First-principles data

SnSiCo6Ge4 (space group P6/mmm) was studied in mBEEF (remark: doubtful: it includes the strain energy of another functional's geometry), where its formation energy from the elements equals -0.21 eV per atom.
CsRbBa2P2 (space group P-4m2) was studied in HSE06 hybrid DFT, where its mass density equals 3.796 g/cm³, its mean distance to the closest neighbouring atom equals 3.394 angstrom, its lattice parameter along the a axis equals 5.558 angstrom, its c equals 7.858 angstrom and its average distance from the Cs site to its 4 nearest neighbors equals 3.432 angstrom.
AgBi3S5 (space group C2/m) (biaxially strained by +1.5% in the (100) plane) was studied in PET-MAD-S 1.6 (machine-learned potential), where its energy difference ΔE with respect to the unstrained lattice equals 2.016 meV atom⁻¹ and its mean in-plane normal stress in the tension-positive convention equals 0.847 GPa.
YAuPb (space group P63/mmc) was studied in HSE06 hybrid DFT, where its volume per atom equals 24.5 Å3/atom. In the lab, YAuPb (F-43m) shows a volume of 25.39 Å³/atom (diffraction).
Within r2SCAN meta-GGA, WPd6Ga (space group P4/mmm) is found to have a volume per atom of 14.8 Å3/atom.
Ba4AgAu2Bi (space group R3m) (R3m ordering, 25% unlike pairs) was studied in HSE12s, where its near-Fermi-level density of states (DOS, window half-width ≈ 0.4 eV) equals 0.538 states/eV per atom.
Sc2AlN3 (space group Cmc21) was studied in DFT-LDA, where its m_h* (harmonic average over directions) equals 0.413 mₑ.
VAg6In (space group P4/mmm) was studied in DFT (PBEsol) (remark: not the ground state), where its formation energy from the elements equals 0.14 eV per atom.
Within TASK, Y6MoO12 (space group R-3) is found to have a calculated bandgap energy of 3.15 eV.
Al3CoNi (space group P3m1) (constrained to the Al3NiPt lattice) was studied in r2SCAN meta-GGA, where its near-Fermi-level density of states (DOS, window half-width ≈ 0.2 eV) equals 0.618 states/eV per atom, its modulus of rigidity (Hill average) equals 74.18 GPa, its Young's modulus (Voigt–Reuss–Hill average) equals 177.0 GPa, its C11 equals 191.3 GPa, its C12 equals 54.02 GPa and its C13 equals 40.50 GPa.
Nb3WPt8 (space group Immm) was studied in r2SCAN meta-GGA, where its volume per atom equals 16.0 Å3/atom.
Within HSE06 hybrid DFT, NpMn2Si2 (space group I4/mmm) is found to have a magnetic moment per atom of 2.38 μ_B/atom.
Mn5Os (space group Amm2) was studied in DFT (PBEsol), where its volume per atom equals 11.0 Å3/atom.
Within PET-MAD-S 1.6 (machine-learned potential), La8In6AlTl (space group Fmm2) is found to have a modulus of rigidity (Hill average) of 21.39 GPa, a Young's modulus (Voigt–Reuss–Hill average) of 56.73 GPa, a ν_H of 0.326, a longitudinal wave velocity of the polycrystalline aggregate of 3.517 km/s, a speed of sound (shear waves, polycrystal) of 1.786 km/s and a Debye temperature Θ_D from the average sound velocity of 188.8 K.
La2AgAuSn4 (space group Amm2) was studied in WC, where its near-Fermi-level density of states (DOS, window half-width ≈ 0.2 eV) equals 0.435 states/eV per atom.
Fe4Pd3Ni (space group I4/mmm) was studied in SOGGA11, where its near-Fermi-level density of states (DOS, window half-width ≈ 0.2 eV) equals 0.681 states/eV per atom, its spin polarization P close to the Fermi level equals -48.15 % and its max. atomic spin moment m_s equals 2.766 μB.
Within G0W0+BSE, PbSrTi2O6 (space group I-42m) (under 4 GPa pressure) is found to have an index of refraction n at a wavelength of 589 nm accounting for electron-hole attraction of 2.577. Measurements on Pb0.5Sr0.5TiO3 (alloy) find a refractive index of 2.27 (film, at 532 nm).
Ag3In2Sn3 (space group R-3m) was studied in HSE06 hybrid DFT (remark: doubtful: it relaxed to a cell whose proportions differ from the given one's by over 8%), where its formation energy from the elements equals 0.09 eV per atom.
Ni5AlAs (space group P4/mmm) was studied in DFT-LDA, where its near-Fermi-level density of states (DOS, window half-width ≈ 0.2 eV) equals 0.182 states/eV per atom.
Within r2SCAN meta-GGA, Sc6AlN7 (space group I4/mmm) (at 4.5 GPa) is found to have a calculated bandgap energy of 0.35 eV.
Within TASK, ZrO2 (space group P42/nmc) (+1.5% shear, axes [100] and [001]) is found to have a CBM effective mass of 0.86 mₑ.
Within r2SCAN meta-GGA, Ba4SnGe3O12 (space group P1) (biaxially strained by +2% in the (001) plane) is found to have a m_h* (harmonic average over directions) of 3.119 mₑ and a mean in-plane normal stress in the tension-positive convention of 1.997 GPa.
α-WC (-1.5% uniaxial strain parallel to [11-20]) was studied in r2SCAN meta-GGA, where its near-Fermi-level density of states (DOS, window half-width ≈ 0.2 eV) equals 0.126 states/eV per atom, its energy difference ΔE with respect to the unstrained lattice equals 4.854 meV atom⁻¹ and its uniaxial stress (+ tensile, − compressive) equals -10.18 GPa.
Within HSE06 hybrid DFT, Ba3SrFe2Se9 (space group P3m1) (remark: not the ground state) is found to have a magnetic moment per atom of 0.01 μ_B/atom.
Within r2SCAN meta-GGA, RuCo5Cu2 (space group P-6m2) (+3.38% shear strain between [11-20] and [0001]) is found to have a near-Fermi-level density of states (DOS, window half-width ≈ 0.2 eV) of 0.849 states/eV per atom, a spin polarization P close to the Fermi level of -52.12 % and a max. atomic spin moment m_s of 1.854 μB.
ordered PbGe0.25Si1.75 (space group P3m1) was studied in r2SCAN meta-GGA (remark: doubtful: the cell's symmetry or starting geometry may have kept it from a lower structure), where its volume per atom equals 26.3 Å3/atom.
MgPb3Se4 (space group P-43m) was studied in DFT (PBEsol) (remark: doubtful: the cell is unstable against strain in DFT), where its C11 equals 39.57 GPa, its C12 equals 35.03 GPa and its C44 equals -9.72 GPa.
Rb3NiO2 (space group P42/mnm) (+1.5% uniaxial strain parallel to [110]) was studied in DFT (PBEsol), where its near-Fermi-level density of states (DOS, window half-width ≈ 0.4 eV) equals 0.469 states/eV per atom, its spin polarization P close to the Fermi level equals -98.02 %, its max. atomic spin moment m_s equals 0.754 μB, its energy difference ΔE with respect to the unstrained lattice equals 0.895 meV atom⁻¹ and its uniaxial stress (+ tensile, − compressive) equals 0.830 GPa.
YC (space group P63/mmc) was studied in r2SCAN+SOC, where its calculated bandgap energy equals 0.00 eV.
Within TASK, CsPo (space group Pbam) (biaxially strained by +3% in the (001) plane) is found to have a m_h* (harmonic average over directions) of 0.794 mₑ.
Within MN15-L, MnAl3 (space group P42/mnm) (-0.8% biaxial strain in the (001) plane) is found to have a magnetic moment per atom of 0.28 μ_B/atom.
ScPt3Ge (space group P4mm) was studied in HSE12s, where its calculated bandgap energy equals 0.00 eV.